| Compound | Space group | System | Method | Remark | Highest phonon wavenumber at q = 0 (without LO–TO splitting) [cm^-1] | lab value |
|---|---|---|---|---|---|---|
| Zn2KBO3Cl2 | R32 | (0001) in-plane biaxial strain of -0.75% | PBEsol | without LO-TO splitting | 1268 | - |
| Mg<sub>2</sub>ScPd<sub>3</sub> | P4/mmm, #123 | - | PBEsol | without LO-TO splitting | 304 | - |
| Ir4PdAuZn6 | I4/mmm | +1% uniaxial strain along [001] | PET-MAD-S 1.6 (machine-learned potential) | without LO-TO splitting | 230 | - |
| Sr2Ni2GaGe | P4mm | - | r²SCAN | without LO-TO splitting | 224 | - |
| post-perovskite magnesium metagermanate | - | - | r²SCAN | without LO-TO splitting | 754 | MgGeO3 (R-3): highest zone-centre phonon = 719 cm⁻¹ (powder, 293 K, Raman spectroscopy) |
| NbRuSi | P-6m2, #187 | (10-10) in-plane biaxial strain of +2% | PET-OMat-S (machine-learned potential) | without LO-TO splitting | 361 | - |
| BaIn<sub>2</sub>Ga<sub>2</sub> | I4/mmm, #139 | 4 GPa | r²SCAN | without LO-TO splitting | 236 | - |
| fluorite-type PtSn<sub>2</sub> | - | (111) in-plane biaxial strain of -1% | PET-OMAD-S (machine-learned potential) | without LO-TO splitting | 144 | - |
| PdAuIn2 | Fm-3m | - | PET-OMAD-S (machine-learned potential) | without LO-TO splitting | 129 | - |
| Eu<sub>4</sub>SeTe<sub>3</sub> | R-3m, #166 | - | r²SCAN | without LO-TO splitting | 138 | - |
| InGa<sub>5</sub>P<sub>3</sub>Sb<sub>3</sub> | P3m1, #156 | -3% (11-20) biaxial strain, out-of-plane dimension fixed | r²SCAN | without LO-TO splitting | 384 | - |
| Sr<sub>2</sub>Cr<sub>3</sub>As<sub>2</sub>O<sub>2</sub> | I-4m2, #119 | 12 GPa | PBEsol | without LO-TO splitting | 563 | - |
| PbSi<sub>4</sub>C | Imm2, #44 | ε_[010] = -1.2%, uniaxial | PET-OMat-S (machine-learned potential) | without LO-TO splitting | 567 | - |
| La<sub>2</sub>PdCu | Amm2, #38 | - | MACE-MPA-0 (machine-learned potential) | without LO-TO splitting | 113 | - |
| ZnSc2ZrN4 | I-4 | - | PBEsol | without LO-TO splitting | 683 | - |
| calcium fluorotitanate | Fm-3m, #225 | ε_[110] = -1%, uniaxial | PBEsol | without LO-TO splitting | 643 | - |
| Lu<sub>4</sub>PAsBiSb | P2/m, #10 | at the lattice parameters of Sc<sub>4</sub>PAsBiSb | MACE-MPA-0 (machine-learned potential) | without LO-TO splitting | 299 | - |
| BeCdGe2As4 | I-4 | +2% uniaxial strain along [001] | r²SCAN | without LO-TO splitting | 468 | - |
| Mg<sub>2</sub>NiGa<sub>3</sub> | Pmm2, #25 | - | PBEsol | without LO-TO splitting | 267 | - |
| AgTl<sub>2</sub>TaO<sub>4</sub> | Cm, #8 | - | r²SCAN | without LO-TO splitting | 829 | - |
| HfRuIrAl | F-43m | -1% uniaxial strain along [111] | PBEsol | without LO-TO splitting | 296 | - |
| W<sub>4</sub>Nb<sub>7</sub>Mo | I4/mmm, #139 | at the lattice parameters of Ta<sub>4</sub>Nb<sub>7</sub>Mo | SevenNet-l3i5 (machine-learned potential) | without LO-TO splitting | 186 | - |
| PdSb2 | Pnnm | -1.2% uniaxial strain along [010] | PET-OMAD-S (machine-learned potential) | without LO-TO splitting | 210 | - |
| Ti<sub>3</sub>Pt | Pm-3n, #223 | (111) in-plane biaxial strain of -1% | PBEsol | without LO-TO splitting | 316 | - |
| Pb<sub>3</sub>SnO<sub>6</sub> | R-3, #148 | ε_[11-20] = +1%, uniaxial | r²SCAN | without LO-TO splitting | 663 | - |
| MgAgGaTe3 | Cm | - | PET-MAD-S 1.6 (machine-learned potential) | without LO-TO splitting | 269 | - |
| GaAl<sub>5</sub>P<sub>3</sub>As<sub>3</sub> | P3m1, #156 | - | PET-OMAD-S (machine-learned potential) | without LO-TO splitting | 439 | - |
| Pb<sub>2</sub>HfZrO<sub>6</sub> | Imm2, #44 | - | MACE-MPA-0 (machine-learned potential) | without LO-TO splitting | 718 | - |
| CsInSe<sub>2</sub> | I-4m2, #119 | - | PBEsol | without LO-TO splitting | 216 | - |
| Ga<sub>5</sub>P<sub>4</sub>Sb | R3m, #160 | 1.5 GPa | PET-MAD-S 1.6 (machine-learned potential) | without LO-TO splitting | 391 | - |
| Ga<sub>4</sub>Te<sub>3</sub>Se | Pm, #6 | applied [100]–[010] shear of +3% | PET-OMat-S+D3(BJ) (machine-learned potential) | without LO-TO splitting | 281 | - |
| wurtzite beryllium monoxide | - | ε_[1-100] = -1%, uniaxial | r²SCAN | without LO-TO splitting | 902 | unstrained BeO (bromellite, P63mc): highest zone-centre phonon = 1097 cm⁻¹ (Raman) |